Simulation summary

crystal & space group & case & theory & remark & result & expt. \\
\hline
Ca₃Ag₃Sb₂As & P6̄2m, hexagonal & - & WC & - & calculated bandgap 0.0 eV & - \\
GeP & C2/m, monoclinic & free-standing 2D crystal, 3 layers thick & PBE+D3(BJ) & - & calculated bandgap 0.5 eV & bulk GeP (C2/m): band gap = 0.9 eV \\
TaNbN & P31m, trigonal & neutral nitrogen-site vacancy (VN) (site 2 of 2), 27-atom cell, chemical potentials of the pure elements & TPSS & doubtful: it includes the strain energy of another functional's geometry & defect formation energy 3.6 eV & - \\
Zr4InGa & P-6m2 & - & DFT-PBE & - & E_f -0.3 eV per atom & - \\
ordered SnS₁.₅Se₀.₅ & - & neutral selenium-on-sulfur antisite defect (SeS) (site 1 of 3) in a sheet, 36 atoms per supercell & revPBE & - & ionization potential 6.2 eV & - \\
Te & Pm3̄m, cubic & - & DFT-PBEsol & - & DOS within ~0.2 eV of EF 0.539 states/eV per atom; mean carrier speed at the Fermi energy 16.31 10⁵ m/s & - \\
TlZn & Amm2 & - & DFT-PBEsol & - & DOS within ~0.4 eV of EF 0.380 states/eV per atom; Drude ħω_p (rms average over x, y and z) 8.565 eV; orientation-averaged ρλ product 9.118 10⁻¹⁶ Ω m² & - \\
trigonal K₂GeF₆(101̄0) surface & - & slab thickness = 4.9 Å & RPBE & doubtful: it includes the strain energy of another functional's geometry & E_surf 0.2 J/m^2 & - \\
K₄PtNi(112̄0) surface & R3̄m, rhombohedral & slab thickness = 5.3 Å & PET-OMat-S (machine-learned potential) & - & E_surf 0.2 J/m^2 & - \\
Ge3C & R3m & - & AM05 & - & DOS within ~0.4 eV of EF 0.144 states/eV per atom & - \\
LiAgTa₂O₆ & R32, rhombohedral & - & DFT-PBEsol & - & reciprocal of the direction-averaged inverse hole effective mass 1.859 m₀; polycrystalline shear modulus in the Voigt-Reuss-Hill approximation 72.40 GPa; VRH Young's modulus 189.6 GPa; highest Gamma-point phonon wavenumber of the calculated cell 903.0 cm-1; Poisson's ratio (Voigt–Reuss–Hill average) 0.309; longitudinal acoustic velocity (polycrystalline average) 5.601 km s⁻¹ & - \\
O3-NaCoO2 & R-3m & (11-20) surface, 4.4 Å film & DFT-PBE & - & average nearest-neighbour interatomic distance 1.976 Å; vertical distance between the film's topmost and bottommost nuclei 3.553 Å; shortest interatomic distance 1.804 Å & - \\
HfTiN2 & P4/mmm & (110) surface, 4.3 Å film & DFT-r2SCAN & doubtful: it includes the strain energy of another functional's geometry & E_surf 1.5 J/m^2 & - \\
PbCdTe₂ & R3̄m, rhombohedral & - & DFT-PBE & doubtful & DOS within ~0.4 eV of EF 0.135 states/eV per atom & - \\
Sr₂FeH₆(111) surface & Fm3̄m, cubic & slab thickness = 4.3 Å & DFT-PBE & doubtful & vertical distance between the film's topmost and bottommost nuclei 1.983 Å; shortest interatomic distance 1.632 Å & - \\
AgInS₂ & P3m1, trigonal & - & DFT-PBEsol & - & DOS within ~0.4 eV of EF 0.168 states/eV per atom & - \\
B₂NAs & R3m, rhombohedral & - & DFT-PBEsol & - & V/N 10 A^3/atom & - \\
δ-MoN & P6₃mc, hexagonal & oxygen substitutional on nitrogen (ON) (site 2 of 2), 1 in every 16 substituted & DFT-PBE & - & energy of substitution -1.2 eV & - \\
Sn₂GeSSe₅ & Cm, monoclinic & free-standing 2D crystal, 2 layers thick & HSE06@PBE & - & calculated smallest direct gap 1.077 eV & - \\
β-Ti₃Au & Pm3̄n, cubic & silver substitutional on gold (AgAu), 12.5% Ag substitution & DFT-r2SCAN & - & DOS within ~0.4 eV of EF 1.020 states/eV per atom & - \\
vulcanite CuTe & Pmmn & - & optB86b-vdW & - & DOS within ~0.2 eV of EF 0.347 states/eV per atom; mean carrier speed at the Fermi energy 7.300 10⁵ m/s & - \\
YZnAsO & P4/nmm, tetragonal & - & MACE-MPA-0 (machine-learned potential) & - & V/N 17 A^3/atom & - \\
Ga₆AsP₂Sb₃ & P31m, trigonal & - & DFT-PBE & - & crystal density 4.944 g/cm³; average nearest-neighbour interatomic distance 2.486 Å; a 7.207 Å; c 6.875 Å; average distance from As to its 4 nearest neighbors 2.558 Å; average distance from P to its 4 nearest neighbors 2.458 Å & - \\
ordered RuGe₀.₂₅Si₀.₇₅ & R3, rhombohedral & manganese substitutional on ruthenium (MnRu) (next to 1 Ge, 6 Ru and 6 Si), 6.25% Mn substitution & DFT-PBE & - & net magnetic moment of the simulation cell (spin only) 1 μB; max. atomic spin moment ms 1.080 μB & - \\